Calculated properties

Li1 Pd7 (space group Fm3̄m), magnesium incorporated on the lithium sublattice, 1 in 4 by SevenNet-l3i5 (machine-learned potential) → substitution energy -0.89 eV
matlockite PbFCl, iodine incorporated on the chlorine sublattice, 1 in 8 by PBE0@PBE → theoretical widest gap near the Fermi level 4.624 eV, theoretical gap between filled and empty levels 4.624 eV [measured: undoped PbFCl (P4/nmm): band gap = 5.2 eV (single crystal, reflection spectroscopy)]
WV3O8 (space group Pmm2), N substituting for O (site 5 of 6), 12.5% N by PBEsol (remark: doubtful: it relaxed to a cell whose proportions differ from the given one's by over 8%) → density of states within about 0.4 eV of the Fermi level 0.478 states/eV per atom, spin polarisation near the Fermi level 10.84 %, net spin moment of the cell 1.182 μB, largest spin moment on one atom 0.788 μB
WGeSi (space group I4mm), (100) surface, 8.2 Å film by PBE → surface energy 2.21 J/m2
Cd4 Hg2 S3 Se3 (space group P3m1) by PET-OMat-S (machine-learned potential) → shear modulus (Hill average) 15.61 GPa, Young's modulus (Hill average) 42.17 GPa, elastic constant C11 72.76 GPa, elastic constant C12 36.11 GPa, elastic constant C13 31.59 GPa, elastic constant C33 78.87 GPa
(001) cubic ScN surface, 6.8 Å film by PBE → surface energy 1.19 J/m2
B1 Ga3 P3 Sb1 (space group P3m1), neutral phosphorus antisite on the gallium site (site 2 of 3), 32-atom cell by PBEsol → mean outward shift of the defect site's first shell of neighbours -0.042 Å, largest shift of a host atom 0.170 Å
Nb (space group Im3̄m) by PBEsol → density of states within about 0.4 eV of the Fermi level 1.384 states/eV per atom
I2 Zr1 (space group Pmn2₁), 2D sheet, 1 layer by HSE06@PBE → ionization potential 4.19 eV
calcite-type NaNO₃, neutral vacant sodium site, 40-atom cell by PBEsol → theoretical widest gap near the Fermi level 3.036 eV, theoretical gap between filled and empty levels 0.000 eV
dhcp Pd (space group P6₃/mmc), neutral vacancy (site 2 of 2), 36-atom cell by PBEsol → density of states within about 0.4 eV of the Fermi level 1.763 states/eV per atom
P2 Pt1 Sn3 (space group P1), germanium incorporated on the phosphorus sublattice (site 1 of 4), 12.5% Ge by r2SCAN → density of states within about 0.4 eV of the Fermi level 0.209 states/eV per atom